First-principles data

Compound & Symmetry & Case & Functional & Volume [Å³ per atom] & experiment \\
\hline
NiAs-type MgS & P63/mmc & - & PET-OMAD-S (machine-learned potential) & 17.5 & MgS (Fm-3m): volume = 17.61 Å³/atom (diffraction) \\
AuMg3 & P63/mmc, hexagonal & +0.8% (0001) biaxial strain & SevenNet-l3i5 (machine-learned potential) & 20.7 & unstrained AuMg3 (P63/mmc): volume = 19.72 Å³/atom (diffraction) \\